formula  space group  case  theory  remark  highest zone-center phonon frequency [cm⁻¹]  experimental value
MgGaAlO4  Imma, no. 74  on the lattice of MgInAlO4  MACE-MPA-0 (machine-learned potential)  without LO-TO splitting  604  -
Mg2NbPd3  P4/mmm, no. 123  -  PBEsol  without LO-TO splitting  292  -
Zr3TiBi2As2  P3m1  on the lattice of Zr3TiBi2P2  PET-OMat-S (machine-learned potential)  without LO-TO splitting  293  -
Nb2TaMo  Pmmm, no. 47  -  LDA  without LO-TO splitting  242  -
CrCoPt2  P4/mmm, no. 123  -  HSE06  doubtful: the cell isn't fully relaxed; without LO-TO splitting  252  -
KInO2  R-3m, no. 166  on the lattice of KLuO2  PBEsol  without LO-TO splitting  446  -
Y2IrSi2  P4/mbm, no. 127  -  PBEsol  without LO-TO splitting  407  -
GeC2N4  Pn-3m, no. 224  on the lattice of SiC2N4  vdW-DF3-opt2  without LO-TO splitting  2641  -
CaMgBiCl  R-3m, no. 166  -  PBEsol+D3(BJ)  without LO-TO splitting  261  -
MgRh3B  Amm2, no. 38  -  HSE06  without LO-TO splitting  632  -
BaSrAuP  F-43m, no. 216  -  r2SCAN  without LO-TO splitting  146  -
LaTa2Ir2  I4/mmm, no. 139  -  PBEsol  without LO-TO splitting  201  -
Li2CdI4  P-42m  +1.2% biaxial strain in the (001) plane  PBEsol  without LO-TO splitting  311  -
hexagonal WSi2  P6222, no. 180  +2% biaxial strain in the (10-10) plane  PBEsol  without LO-TO splitting  410  WSi2 (I4/mmm): highest zone-centre phonon 450 cm⁻¹ (film, Raman scattering)
Ru4PtNi  Cmmm  -  HSE06  without LO-TO splitting  279  -
GePb3C3Sn  Amm2  -  PBEsol  without LO-TO splitting  468  -
LaThN2I  P21/m  at 2 GPa  r2SCAN  without LO-TO splitting  608  -
RaPbTeO6  P312  -  r2SCAN  without LO-TO splitting  667  -
CdHg3O4  Pm  -2% biaxial strain in the (010) plane  PET-MAD-S 1.6+D3(BJ) (machine-learned potential)  without LO-TO splitting  611  -
KTaF6  Fm-3m  on the lattice of RbTaF6  HSE06  without LO-TO splitting  691  -
CaZnOS  P63mc, no. 186  -  PBEsol+D3  without LO-TO splitting  630  -
ordered CdSe0.5Te0.5  R-3m, no. 166  -  PBEsol  without LO-TO splitting  148  -
Cs2NaFeCl6 double perovskite  Fm-3m, no. 225  +2.25% shear strain between [001] and [110]  PBEsol  without LO-TO splitting  285  unstrained Cs2NaFeCl6 (Fm-3m): highest zone-centre phonon 299.7 cm⁻¹ (single crystal, 110 K, polarised Raman scattering)
ordered Sn0.5Ge0.5S2  I-4, no. 82  +4.5% biaxial strain in the (100) plane  PBEsol  without LO-TO splitting  377  -